PBE predicts that TlBiO2 in C2/c has a magnetic moment of 0.00 μ_B/atom. PBE gives K₃PO₄ (TKP) in Pmmn, #59 a calculated energy gap of 3.90 eV. r2SCAN gives YbNi₄B in P6/mmm, #191 a maximum local magnetic moment of 0.46 μ_B, a saturation magnetization of 0.00 T, an absolute value of the spin polarization at EF of 0.0 % and an energy change from FM to the most stable non-FM ordering of -19 meV per magnetic atom. HSE06 gives PdSeO₃ (palladium(II) selenite) in P2₁/m, #11 a calculated energy gap of 2.84 eV. In the lab, PdSeO3 (P21/m) shows an optical gap of 2.71 eV (nanostructure, 2 layers, UV-vis absorption).